DFT results

At the r2SCAN level, chalcopyrite beryllium silicon nitride (biaxially strained by -1% in the (110) plane) shows a lattice parameter a of 4.041 Å, a unit-cell edge length c of 8.038 Å, a ρ of 3.295 g/cc, a ⟨d<sub>NN</sub>⟩ of 1.736 Å, a smallest first-neighbour distance of silicon of 1.732 Å and a distance from silicon to the furthest atom in its first coordination sphere of 1.737 Å. As measured, unstrained BeSiN2 (wurtzite, P63mc) has a density of 3.24 g/cm³ (X-ray density). At the HSE06 level, stannite-type AZTS (biaxially strained by +1% in the (110) plane) shows a lattice parameter a of 5.521 Å, a unit-cell edge length c of 12.34 Å, a ρ of 4.664 g/cc, a ⟨d<sub>NN</sub>⟩ of 2.433 Å, a smallest first-neighbour distance of silver of 2.577 Å and a distance from silver to the furthest atom in its first coordination sphere of 2.584 Å. Experimentally, unstrained Ag2ZnSnS4 (pirquitasite, I-4) has a density of 4.822 g/cm³ (X-ray density, natural mineral). Experimentally, unstrained Ag2ZnSnS4 (pirquitasite, stannite type, I-42m) has a = 5.786, c = 10.829 Å. According to r²SCAN+D3(BJ), PtTe [R-3m] (-1.2% uniaxial strain along [1-100]) has a lattice parameter a of 3.927 Å, a unit-cell edge length c of 20.28 Å, a ρ of 11.77 g/cc, a ⟨d<sub>NN</sub>⟩ of 2.595 Å, a smallest first-neighbour distance of platinum of 2.595 Å and a distance from platinum to the furthest atom in its first coordination sphere of 2.724 Å. As measured, unstrained PtTe (ZrCl-type rhombohedral, R-3m) has a = 3.961, c = 19.815 Å (200 K, hexagonal setting, single crystal x-ray diffraction). According to r2SCAN, B<sub>3</sub>N<sub>2</sub>P [I-4m2, no. 119] (12 GPa) has a lattice parameter a of 2.746 Å, a unit-cell edge length c of 11.72 Å, a ρ of 3.435 g/cc, a ⟨d<sub>NN</sub>⟩ of 1.653 Å, a smallest first-neighbour distance of phosphorus of 1.842 Å and a distance from phosphorus to the furthest atom in its first coordination sphere of 1.842 Å. According to r²SCAN+rVV10, MoN2F4 [P-1] has a lattice parameter a of 3.263 Å, a lattice parameter b of 4.481 Å, a unit-cell edge length c of 7.574 Å, a ρ of 3.029 g/cc, a ⟨d<sub>NN</sub>⟩ of 1.686 Å and a smallest first-neighbour distance of fluorine of 1.874 Å. According to r²SCAN+rVV10, GeBi<sub>2</sub>Se<sub>4</sub> [R-3m, no. 166] (0.5 GPa) has a lattice parameter a of 4.081 Å, a unit-cell edge length c of 38.85 Å, a ρ of 7.171 g/cc, a ⟨d<sub>NN</sub>⟩ of 2.831 Å, a smallest first-neighbour distance of selenium of 2.821 Å and a distance from selenium to the furthest atom in its first coordination sphere of 3.072 Å. At the r2SCAN level, TiAgNaRb<sub>2</sub>Se<sub>4</sub> [C222, no. 21] (2 GPa) shows a lattice parameter a of 6.575 Å, a lattice parameter b of 13.28 Å, a unit-cell edge length c of 5.972 Å, a ρ of 4.240 g/cc, a ⟨d<sub>NN</sub>⟩ of 2.715 Å and a smallest first-neighbour distance of selenium of 2.408 Å. According to r2SCAN, GeSi<sub>5</sub> [I-4m2, no. 119] (3 GPa) has a lattice parameter a of 3.835 Å, a unit-cell edge length c of 16.23 Å, a ρ of 2.964 g/cc, a ⟨d<sub>NN</sub>⟩ of 2.341 Å, a smallest first-neighbour distance of silicon of 2.334 Å and a distance from silicon to the furthest atom in its first coordination sphere of 2.366 Å. According to PBEsol, B19 IrMo [Pmma, no. 51] has a lattice parameter a of 4.407 Å, a lattice parameter b of 2.747 Å, a unit-cell edge length c of 4.798 Å, a ρ of 16.48 g/cc and a ⟨d<sub>NN</sub>⟩ of 2.701 Å. In experiments on it, a = 4.429, b = 2.752, c = 4.804 Å (polycrystal, X-ray powder diffraction, on the paper's own axes). According to r2SCAN, AlPd<sub>2</sub>Ta [P4/mmm, no. 123] (biaxially strained by +2% in the (001) plane) has a lattice parameter a of 2.944 Å, a unit-cell edge length c of 7.041 Å, a ρ of 11.45 g/cc, a ⟨d<sub>NN</sub>⟩ of 2.665 Å, a smallest first-neighbour distance of aluminum of 2.599 Å and a distance from aluminum to the furthest atom in its first coordination sphere of 2.944 Å. At the r2SCAN level, SnGe<sub>8</sub>C [R3m, no. 160] shows a lattice parameter a of 3.945 Å, a unit-cell edge length c of 48.60 Å, a ρ of 5.415 g/cc and a ⟨d<sub>NN</sub>⟩ of 2.345 Å. At the r2SCAN level, NbSi2 [Cmcm] shows a lattice parameter a of 3.542 Å, a lattice parameter b of 14.26 Å, a unit-cell edge length c of 3.568 Å, a ρ of 5.496 g/cc, a ⟨d<sub>NN</sub>⟩ of 2.516 Å and a smallest first-neighbour distance of niobium of 2.629 Å. As measured, NbSi2 (CrSi2 type, P6222) has a density of 5.652 g/cm³ (X-ray). According to r2SCAN, Sn2Ge4SiC [Fmm2] (+1.6% uniaxial strain along [001]) has a lattice parameter a of 7.833 Å, a lattice parameter b of 7.927 Å, a unit-cell edge length c of 11.37 Å, a ρ of 5.345 g/cc, a ⟨d<sub>NN</sub>⟩ of 2.264 Å and a smallest first-neighbour distance of carbon of 2.067 Å. According to r2SCAN, AlInScY [P4mm, no. 99] has a lattice parameter a of 3.560 Å, a unit-cell edge length c of 7.195 Å, a ρ of 5.019 g/cc and a ⟨d<sub>NN</sub>⟩ of 3.030 Å. According to PBEsol, SmNi2P2 [No. 69] (+2% isotropic strain within the (001) plane) has a lattice parameter a of 5.578 Å, a lattice parameter b of 5.585 Å, a unit-cell edge length c of 9.239 Å, a ρ of 7.608 g/cc, a ⟨d<sub>NN</sub>⟩ of 2.426 Å and a smallest first-neighbour distance of nickel of 2.276 Å. At the r2SCAN level, Ga<sub>2</sub>SeTe<sub>2</sub> [Imm2, no. 44] shows a lattice parameter a of 4.149 Å, a lattice parameter b of 12.22 Å, a unit-cell edge length c of 5.970 Å, a ρ of 5.198 g/cc, a ⟨d<sub>NN</sub>⟩ of 2.473 Å and a smallest first-neighbour distance of tellurium of 2.649 Å. According to r2SCAN, Sn<sub>3</sub>Si<sub>7</sub> [I-4m2, no. 119] (-3% strain applied along the [110] axis) has a lattice parameter a of 4.018 Å, a unit-cell edge length c of 29.42 Å, a ρ of 3.868 g/cc, a ⟨d<sub>NN</sub>⟩ of 2.461 Å, a smallest first-neighbour distance of tin of 2.553 Å and a distance from tin to the furthest atom in its first coordination sphere of 2.736 Å. According to r2SCAN, Al<sub>4</sub>InP<sub>4</sub>Sb [R3m, no. 160] has a lattice parameter a of 4.028 Å, a unit-cell edge length c of 49.43 Å, a ρ of 3.359 g/cc and a ⟨d<sub>NN</sub>⟩ of 2.402 Å. According to r2SCAN, ScTe [P63/mmc] (+0.8% biaxial strain in the (0001) plane) has a lattice parameter a of 4.164 Å, a unit-cell edge length c of 13.63 Å, a ρ of 5.597 g/cc, a ⟨d<sub>NN</sub>⟩ of 2.925 Å, a smallest first-neighbour distance of tellurium of 2.903 Å and a distance from tellurium to the furthest atom in its first coordination sphere of 2.992 Å. Experimentally, unstrained ScTe (P63/mmc) has a = 4.097, c = 13.602 Å (293 K, diffraction). Experimentally, unstrained ScTe (hexagonal, P63/mmc) has a density of 5.65 g/cm³ (298 K). According to r2SCAN, Mg<sub>2</sub>CaSb<sub>2</sub> [P-3m1, no. 164] has a lattice parameter a of 4.662 Å, a unit-cell edge length c of 7.579 Å, a ρ of 3.868 g/cc, a ⟨d<sub>NN</sub>⟩ of 2.933 Å and a mean interatomic distance between calcium and its 6 nearest neighbouring atoms of 3.276 Å. In the lab, Mg2CaSb2 (P-3m1) shows a = 4.66, c = 7.58 Å (Al2CaSi2 type, X-ray diffraction) and a density of 3.95 g/cm³ (Al2CaSi2 type, direct density measurement). At the r2SCAN level, SrSeO4 [I41/a] (-0.75% biaxial strain in the (001) plane) shows a lattice parameter a of 5.198 Å, a unit-cell edge length c of 12.26 Å, a ρ of 4.623 g/cc, a ⟨d<sub>NN</sub>⟩ of 1.802 Å, a smallest first-neighbour distance of selenium of 1.646 Å and a distance from selenium to the furthest atom in its first coordination sphere of 1.646 Å. In experiments on unstrained SrSeO4 (monoclinic, P21/c), the density is 4.23 g/cm³. According to PBEsol, Zn<sub>3</sub>Ni<sub>2</sub>PtZr<sub>3</sub> [P-62m, no. 189] has a lattice parameter a of 6.920 Å, a unit-cell edge length c of 3.423 Å, a ρ of 9.151 g/cc and a ⟨d<sub>NN</sub>⟩ of 2.596 Å. At the HSE06 level, Pb<sub>4</sub>CaS<sub>5</sub> [Immm, no. 71] shows a lattice parameter a of 4.177 Å, a lattice parameter b of 5.925 Å, a unit-cell edge length c of 20.99 Å, a ρ of 6.579 g/cc, a ⟨d<sub>NN</sub>⟩ of 2.925 Å and a mean interatomic distance between lead and its 6 nearest neighbouring atoms of 2.978 Å. At the r2SCAN level, Cd<sub>3</sub>Mg<sub>2</sub>Se<sub>5</sub> [I-4m2, no. 119] (biaxially strained by +0.5% in the (001) plane) shows a lattice parameter a of 4.314 Å, a unit-cell edge length c of 29.94 Å, a ρ of 4.653 g/cc, a ⟨d<sub>NN</sub>⟩ of 2.610 Å, a smallest first-neighbour distance of cadmium of 2.653 Å and a distance from cadmium to the furthest atom in its first coordination sphere of 2.658 Å.